Computed values

When LuMgAlC₂ (space group No. 115) is calculated with PET-OMAD-S (machine-learned potential) (remark: without LO-TO splitting), the top zone-centre optical mode is 643 cm⁻¹.
When Be₂LuN₂Cl (space group No. 187) is calculated with DFT (PBE) (remark: without LO-TO splitting), the top zone-centre optical mode is 807 cm⁻¹.
We ran DFT (PBEsol) on MgGeCS (space group No. 25) (remark: without LO-TO splitting) and found that its top zone-centre optical mode is 712 cm⁻¹.
When MgAgP (space group No. 62) (biaxially strained by +3% in the (001) plane) is calculated with DFT (PBE) (remark: without LO-TO splitting), the top zone-centre optical mode is 304 cm⁻¹.
We ran PET-OMat-S (machine-learned potential) on TlSe (space group I4/mcm) (remark: without LO-TO splitting) and found that its top zone-centre optical mode is 180 cm⁻¹.
When TaRuCoAl (space group P4mm) is calculated with DFT (r2SCAN) (remark: without LO-TO splitting), the top zone-centre optical mode is 378 cm⁻¹.
We ran CHGNet 0.3.0 (machine-learned potential) on Ga₄As₃P (space group No. 25) (remark: without LO-TO splitting) and found that its top zone-centre optical mode is 256 cm⁻¹.
When Al3AsSb2 (space group P3m1) (-1.5% biaxial strain in the (11-20) plane) is calculated with PET-MAD-S 1.6+D3(BJ) (machine-learned potential) (remark: without LO-TO splitting), the top zone-centre optical mode is 372 cm⁻¹.
We ran DFT (PBEsol) on SnCSi₂O₈ (space group No. 71) (remark: without LO-TO splitting) and found that its top zone-centre optical mode is 953 cm⁻¹.
We ran PET-OMat-S (machine-learned potential) on AgGd2Ge2 (space group P4/mbm) (remark: without LO-TO splitting) and found that its top zone-centre optical mode is 218 cm⁻¹.
We ran DFT (PBEsol) on CsSnI2Br perovskite (space group P4/mmm) (remark: without LO-TO splitting) and found that its top zone-centre optical mode is 50 cm⁻¹.
We ran PET-MAD-S 1.6 (machine-learned potential) on LaTiAl₄ (space group No. 191) (+4.5% strain along [112̄0], no Poisson relaxation) (remark: without LO-TO splitting) and found that its top zone-centre optical mode is 342 cm⁻¹.
We ran MACE-MPA-0+D3(BJ) (machine-learned potential) on Ba₃HfTi₂O₉ (space group No. 38) (remark: without LO-TO splitting) and found that its top zone-centre optical mode is 753 cm⁻¹.
We ran revTPSS on B2 RuAl (biaxially strained by +1.2% in the (001) plane) (remark: without LO-TO splitting) and found that its top zone-centre optical mode is 321 cm⁻¹.
When KF (space group Fm-3m) (+2% uniaxial strain along [001], other dimensions held) is calculated with r2SCAN+D3(BJ)-ATM (remark: without LO-TO splitting), the top zone-centre optical mode is 202 cm⁻¹. When unstrained KF (Fm-3m) is measured, the highest zone-centre phonon is 185.8 cm⁻¹.
When HfGe₃O₈ (space group No. 65) is calculated with DFT (PBEsol) (remark: without LO-TO splitting), the top zone-centre optical mode is 827 cm⁻¹.
When TaNbCo₆ (space group No. 123) is calculated with DFT (PBEsol) (remark: without LO-TO splitting), the top zone-centre optical mode is 269 cm⁻¹.
We ran PET-OMat-S (machine-learned potential) on Hg₂AsI (space group No. 156) (remark: without LO-TO splitting) and found that its top zone-centre optical mode is 105 cm⁻¹.
We ran DFT (LDA) on 4H-GeC (space group No. 186) (+2% equibiaxial strain in (0001), other strain components zero) (remark: without LO-TO splitting) and found that its top zone-centre optical mode is 774 cm⁻¹.
We ran PET-MAD-S 1.6 (machine-learned potential) on Cs₂ZrF₄Cl₂ (space group No. 123) (remark: doubtful: it relaxed to a cell whose proportions differ from the given one's by over 8%; without LO-TO splitting) and found that its top zone-centre optical mode is 568 cm⁻¹.
We ran DFT (PBE) on a sheet of BiSbSeTe₂ (remark: without LO-TO splitting) and found that its top zone-centre optical mode is 173 cm⁻¹.
We ran MACE-MPA-0 (machine-learned potential) on HgMnS2 (space group P3m1) (remark: not the ground state; without LO-TO splitting) and found that its top zone-centre optical mode is 279 cm⁻¹.
We ran RPBE on SrCrO4 (space group I41/amd) (remark: without LO-TO splitting) and found that its top zone-centre optical mode is 889 cm⁻¹. Measurements on SrCrO4 (P21/c) find a highest zone-centre phonon of 970 cm⁻¹ (single crystal, Raman spectroscopy).
When Sn3N4 (space group I-43d) is calculated with PET-MAD-S 1.6 (machine-learned potential) (remark: without LO-TO splitting), the top zone-centre optical mode is 717 cm⁻¹.
We ran DFT (PBE) on a sheet of HfS₂ (uniaxially strained in-plane by +0.75%, normal to a shortest lattice vector) (remark: without LO-TO splitting) and found that its top zone-centre optical mode is 314 cm⁻¹.
We ran DFT (PBEsol) on CdHgS2 (space group R3m) (remark: without LO-TO splitting) and found that its top zone-centre optical mode is 292 cm⁻¹.
When SnSiGe₂ (space group No. 156) (under uniaxial strain of +1.2% in the [112̄0] direction) is calculated with GFN1-xTB (tight binding) (remark: without LO-TO splitting), the top zone-centre optical mode is 377 cm⁻¹.
We ran PET-MAD-S 1.6 (machine-learned potential) on TaRe₃S₄Te₄ (space group No. 160) (remark: without LO-TO splitting) and found that its top zone-centre optical mode is 391 cm⁻¹.
We ran PET-OMAD-S+D3(BJ) (machine-learned potential) on Mo₄S₃Se₄Te (space group No. 6) (remark: without LO-TO splitting) and found that its top zone-centre optical mode is 428 cm⁻¹.
We ran MEAM (force field) on hcp Li (space group No. 194) (biaxially strained by +1.2% in the (112̄0) plane) (remark: without LO-TO splitting) and found that its top zone-centre optical mode is 245 cm⁻¹.
When Al₂NP (space group No. 160) (biaxially strained by -1.5% in the (0001) plane) is calculated with revPBE (remark: without LO-TO splitting), the top zone-centre optical mode is 622 cm⁻¹.
When Pt2PdTiSi4 (space group Pm) is calculated with PET-OMat-S (machine-learned potential) (remark: without LO-TO splitting), the top zone-centre optical mode is 383 cm⁻¹.